Within rev-vdW-DF2, the (001) surface plane of Ti-Pd compound Ti<sub>2</sub>Pd<sub>3</sub> [Cmcm, #63] (4.6 Å thick film) is found to have a calculated energy band gap of 0.00 eV. Within rev-vdW-DF2, a two-dimensional crystal of CrPI [R3m, #160] (layer count 2) is found to have a calculated energy band gap of 0.00 eV. the (110) ordered Ge<sub>0.5</sub>Si<sub>0.5</sub>O<sub>2</sub> surface [C222<sub>1</sub>, #20] (5.1 Å thick film) was studied in HSE06@PBE, where its calculated energy band gap equals 6.10 eV. the (100) θ-Al<sub>2</sub>O<sub>3</sub> surface [C2/m, #12] (11.6 Å thick film) was studied in HSE06, where its calculated energy band gap equals 5.98 eV. In experiments on bulk Al2O3 (θ, C2/m), the band gap is 7.4 eV. Within HSE06, BiSbAs<sub>2</sub>O<sub>8</sub> [Pm, #6] is found to have a calculated energy band gap of 4.53 eV. ordered TiSe<sub>1.5</sub>Te<sub>0.5</sub> [P3m1, #156] was studied in PBE+D3(BJ), where its calculated energy band gap equals 0.00 eV. the strontium copper phosphide SrCuP [P6<sub>3</sub>/mmc, #194] was studied in r2SCAN, where its calculated energy band gap equals 0.00 eV. Within LDA, the (0001) α-quartz GeO<sub>2</sub> surface [P3<sub>1</sub>21, #152] (5.6 Å thick film) is found to have a calculated energy band gap of 2.08 eV. Experimentally, bulk GeO2 (hexagonal, quartz type, P3121) has a band gap of 6.6 eV. A two-dimensional crystal of tin platinum selenide SnPtSe<sub>4</sub> was studied in HSEsol, where its calculated energy band gap equals 1.54 eV. ordered Ga<sub>0.5</sub>Al<sub>0.5</sub>Sb [R3m, #160] was studied in PBE+D3(BJ), where its calculated energy band gap equals 0.34 eV. Mg2SnP2 [P-4m2] was studied in PW91, where its calculated energy band gap equals 0.00 eV. Within RPBE, the (010) BAlN<sub>2</sub> surface [Pmn2<sub>1</sub>, #31] (20.2 Å thick film) (remark: doubtful: the gap is so narrow that the bands may be crossed or inverted) is found to have a calculated energy band gap of 0.10 eV. the (100) In<sub>2</sub>AlP<sub>2</sub>Sb surface [Imm2, #44] (6.3 Å thick film) was studied in HSE06@PBE, where its calculated energy band gap equals 0.73 eV. CdSnGe2O7 [C2] was studied in GW (G0W0@PBE), where its calculated energy band gap equals 3.22 eV. ordered Ba<sub>0.5</sub>Ca<sub>0.5</sub>ZrO<sub>3</sub> [P4/mmm, #123] was studied in HSE06@PBE, where its calculated energy band gap equals 5.11 eV. Within PBE, ordered CaSe<sub>0.5</sub>Te<sub>0.5</sub> [R-3m, #166] is found to have a calculated energy band gap of 1.59 eV. Within HSE06@PBE, NaLiNb2Br12 [Pc] is found to have a calculated energy band gap of 2.82 eV. the (110) chalcopyrite-type ZnSiP<sub>2</sub> surface (9.5 Å thick film) was studied in r2SCAN, where its calculated energy band gap equals 1.20 eV. In experiments on bulk ZnSiP2 (chalcopyrite, I-42d), the band gap is 2.1 eV. The (001) surface of MnCu5 [P2/m] (12.7 Å film) was studied in PBEsol, where its calculated energy band gap equals 0.00 eV. Within HSE06@PBE, the (100) Ga<sub>2</sub>S<sub>2</sub>Se surface [Imm2, #44] (7.5 Å thick film) is found to have a calculated energy band gap of 3.21 eV. Within PBEsol, the (11-20) surface plane of sodium tin arsenide NaSn<sub>2</sub>As<sub>2</sub> [R-3m, #166] (4.1 Å thick film) is found to have a calculated energy band gap of 0.00 eV. Experimentally, bulk NaSn2As2 (R-3m) has a band gap of 0 eV (metallic, no gap). Within B3LYP, the yttrium indium nitride YIn<sub>2</sub>N<sub>3</sub> [Cmcm, #63] is found to have a calculated energy band gap of 1.79 eV. Within B3LYP, the (110) ordered Mg<sub>0.2</sub>Zn<sub>0.8</sub>O surface [I4/mmm, #139] (6.4 Å thick film) is found to have a calculated energy band gap of 2.99 eV. In experiments on Mg0.2Zn0.8O (wurtzite, P63mc), the band gap is 3.58 eV (film, 300 K, UV-Vis transmittance and reflectance). Within r2SCAN, the (100) surface plane of indium aluminum arsenide In<sub>2</sub>AlAs<sub>3</sub> [I-4m2, #119] (6.3 Å thick film) is found to have a calculated energy band gap of 0.62 eV. YInSSe<sub>2</sub> [R3m, #160] was studied in HSE06@PBE, where its calculated energy band gap equals 2.04 eV. Within HSE06@PBE, the (0001) surface of GaAlO3 [R-3] (13.3 Å film) is found to have a calculated energy band gap of 5.57 eV. In experiments on GaAlO3 (alloy, R-3c), the band gap is 6.45 eV (film, XPS energy-loss onset). The (001) surface plane of bismuth sulfide BiS<sub>2</sub> [C2/m, #12] (22.0 Å thick film) was studied in r2SCAN, where its calculated energy band gap equals 1.43 eV. In the lab, BiS2 (monoclinic high-pressure phase, C2/m) shows a band gap of 1.1 eV (powder, UV-Vis-NIR spectroscopy). Within PBE0@PBE, the (100) ordered MgSe<sub>0.4</sub>Te<sub>0.6</sub> surface [C2/m, #12] (9.2 Å thick film) is found to have a calculated energy band gap of 3.02 eV. the (10-10) 4H-SiC surface (H-terminated 10.7 Å slab) was studied in HSE06@PBE, where its calculated energy band gap equals 3.57 eV. Experiment gives bulk SiC (4H, P63mc) a band gap of 3.26 eV (300 K). the tin tungsten oxide SnWO<sub>5</sub> [Cm, #8] was studied in HSE06@PBE, where its calculated energy band gap equals 4.03 eV. the (010) ZrSi2-type HfGe<sub>2</sub> surface (22.1 Å thick film) was studied in PBEsol, where its calculated energy band gap equals 0.00 eV. Experimentally, bulk HfGe2 (Cmcm) has a band gap of 0 eV (a metal, no gap). ordered Cd<sub>0.4</sub>Zn<sub>0.6</sub>O [Imm2, #44] was studied in PBE, where its calculated energy band gap equals 0.24 eV. Measurements on Cd0.4Zn0.6O (alloy, wurtzite, P63mc) find an optical gap of 2.95 eV (direct, electrodeposited polycrystalline film, optical transmission).